DFT results

La2GaAlO6 (R-3) by hybrid DFT (HSE06) -> calculated smallest valence-to-conduction band gap at the same k-point 6.003 eV
WO$_{2}$ (tungsten dioxide) (R3m, No. 160) by DFT (LDA) -> relative total energy (P63/mmc phase taken as zero) -0.07 meV/atom
hcp cobalt (P6$_{3}$/mmc, No. 194), +1.6% biaxial strain in the (0001) plane, other dimensions held by PW91 -> density of states N(E) averaged over approximately E$_{F}$ ± 0.2 eV 0.923 states/eV per atom, spin polarisation near the Fermi level -65.57 %, maximum atom-resolved spin moment 1.579 μB, avg. in-plane stress (+ = tension) 7.831 GPa; vs measured: unstrained Co (P63/mmc): ordered moment = 1.71 μB (powder, for Co)
Ti3PtPd2Ge3 (Amm2) by MACE-MPA-0 (machine-learned potential) (remark: without LO-TO splitting) -> ω$_{max}$(Γ) 241 cm^-1
B2 rhodium aluminide by r²SCAN+rVV10 -> volume 13.2 Å³/atom
In$_{2}$Al$_{3}$B$_{3}$N$_{8}$ (Pm, No. 6) by DFT (r2SCAN) -> length of lattice vector a 5.387 Å, cell parameter along the b axis 2.981 Å, cell length c 9.659 Å, mass density 4.872 g/cc, average nearest-neighbor distance 1.729 Å, conventional unit cell angle β 90.12 deg
Ca$_{2}$TiVO$_{6}$ (calcium titanium vanadium oxide) (P4/mmm, No. 123), at 4.5 GPa by DFT (r2SCAN) (remark: doubtful) -> net magnetic moment μ 0.10 μ_B/atom
rock-salt titanium carbide by DFT-PBEsol -> length of lattice vector a 4.293 Å, mass density 5.027 g/cc, average nearest-neighbor distance 2.147 Å; vs measured: a = 4.329 Å (fcc), density = 4.92 g/cm³ (298 K)
CoAg (R-3m) by MACE-MPA-0 (machine-learned potential) -> volume 14.6 Å³/atom
ordered Sr$_{0.5}$Ca$_{0.5}$TaO$_{3}$ (P4/mmm, No. 123) by DFT-PBEsol (remark: doubtful: it includes the strain energy of another functional's geometry) -> formation energy -2.88 eV per atom
Hf2Ti3NbN6 (C2/m), +1% biaxial strain in the (001) plane by PET-MAD-S 1.6 (machine-learned potential) -> elastic strain energy 3.360 meV/atom, avg. in-plane stress (+ = tension) 5.001 GPa
TiSiC2 (Cm), +2.4% biaxial strain in the (001) plane, other dimensions held by DFT-PBE -> average nearest-neighbor distance 1.961 Å, shortest C nearest-neighbour distance 1.894 Å, distance from C to its farthest first-shell neighbor 2.129 Å